DFT-PBEsol gives PtPb in P63/mmc an average volume per atom of 21.9 Å^3/atom. In experiments on it, the volume is 21.49 Å³/atom (diffraction).